thortveitite-type yttrium disilicate by r²SCAN → G_VRH 62.61 GPa, Young's modulus (Voigt–Reuss–Hill average) 164.7 GPa, VRH Poisson's ratio 0.315, aggregate compressional wave velocity VP 7.616 km/s, vt (polycrystal) 3.954 km/s, Debye temperature (elastic) 559.7 K [measured: shear modulus = 65 GPa, Young's modulus = 170 GPa, Poisson's ratio = 0.32]
Rb₂MnCl₄Br₂ in I4/mmm by PET-OMat-S (machine-learned potential) → G_VRH 4.98 GPa, Young's modulus (Voigt–Reuss–Hill average) 12.95 GPa, C11 18.79 GPa, C12 6.17 GPa, C13 7.90 GPa, C33 15.20 GPa